DFT results

According to PET-OMat-S+D3(BJ) (machine-learned potential), a two-dimensional structure of SnMgO$_{2}$ (ε = +3% along the shortest lattice translation, zero transverse strain) has a strain energy of 6.519 meV atom⁻¹ and an in-plane uniaxial stress (+ tensile, − compressive) of 1.756 N/m.
At the PET-OMat-S (machine-learned potential) level, ordered In$_{0.5}$Ga$_{0.5}$As$_{0.875}$Sb$_{0.125}$ (Amm2) shows a B$_{0}$ of 51 GPa.
At the DFT (PBE) level, ordered Cd$_{0.5}$Zn$_{0.5}$S$_{0.5}$Se$_{0.5}$ (Cm) ((010) in-plane biaxial strain of +3%) shows a distance from cadmium to the furthest atom in its first coordination sphere of 2.723 Å and a strain perpendicular to the (010) plane of -2.440 %.
According to DFT (PBE), PdNi3Si2 (P-3m1) has an atomic volume of 11.9 Å³/atom.
According to PET-MAD-S 1.6 (machine-learned potential), Te (P3$_{1}$21) has a polycrystalline shear modulus in the Voigt-Reuss-Hill approximation of 8.07 GPa, a Hill-averaged Young's modulus of 21.02 GPa, an elastic modulus C$_{11}$ of 22.54 GPa, an elastic modulus C$_{12}$ of 8.96 GPa, an elastic modulus C$_{13}$ of 17.65 GPa and an elastic modulus C$_{33}$ of 45.13 GPa. Experimentally, Te (P3121) has a shear modulus of 15.7 GPa (291 K), a Young's modulus of 41.16 GPa (hexagonal), a C11 of 33 GPa, a C12 of 9 GPa (single crystal, 293 K, ultrasonic), a C13 of 25 GPa (trigonal, adiabatic) and a C33 of 70 GPa (trigonal, single crystal).
At the vdW-DF level, MnPTe$_{3}$ (C2/m) ((001) in-plane biaxial strain of -2%) shows a net spin moment of 0.00 μB per atom.
According to r2SCAN meta-GGA, CdMn$_{2}$Te$_{3}$ (P3m1) has a mean density of states in a window of roughly ±0.4 eV centred on E$_{F}$ of 0.112 states/eV per atom and a maximum site-projected spin moment of 4.313 μB.
According to DFT (PBE), TiWCN (P3m1) (uniaxial strain ε = -3% along [0001]) has a mean density of states in a window of roughly ±0.2 eV centred on E$_{F}$ of 0.415 states/eV per atom, a mean magnitude of the group velocity on the Fermi surface of 2.365 10⁵ m/s, an electron spin polarization in an energy window around E$_{F}$ of -0.13 % and a maximum site-projected spin moment of 0.339 μB.
At the DFT (PBE) level, Hf$_{2}$TiN$_{3}$ (C2/m) (uniaxial strain ε = +1.2% along [001]) shows an atomic volume of 11.2 Å³/atom.
According to DFT (PBE), ordered Sr$_{0.5}$Ca$_{0.5}$CuSe$_{2}$ (P4/mmm) ((100) in-plane biaxial strain of -0.75%) has an atomic volume of 24.2 Å³/atom.
At the DFT (PBEsol) level, Ga8SnGeO16 (P-1) (-2% biaxial strain in the (010) plane) (remark: doubtful) shows a hole effective mass (harmonic mean over directions) of 3.046 m₀.
According to HSE06@PBE, a two-dimensional structure of GeBiSbS$_{4}$ has a CBM depth below vacuum of 4.72 eV.
At the DFT (PBE) level, ZnWO$_{4}$ (P2/c) (under uniaxial strain of +2% in the [010] direction, other dimensions fixed) shows a calculated band gap of 2.82 eV.
At the DFT (PBE) level, ordered GaAs$_{0.8}$Sb$_{0.2}$ (R3m) ((10-10) in-plane biaxial strain of -3%) shows a lattice parameter c of 49.13 Å, a density of 5.338 g/cm3, a mean NN distance of 2.458 Å, a smallest first-neighbour distance of arsenic of 2.430 Å, a distance from arsenic to the furthest atom in its first coordination sphere of 2.513 Å and a strain perpendicular to the (10-10) plane of 1.915 %.
According to r2SCAN meta-GGA, vacancy-ordered double perovskite Cs$_{2}$HfI$_{6}$ (+3% biaxial strain parallel to (110), zero out-of-plane strain) (remark: without LO-TO splitting) has a top zone-centre optical mode of 149 1/cm.
According to SevenNet-l3i5 (machine-learned potential), ZnMn2Se4 (Fd-3m) (+1% uniaxial strain along [001]) has an atomic volume of 21.9 Å³/atom.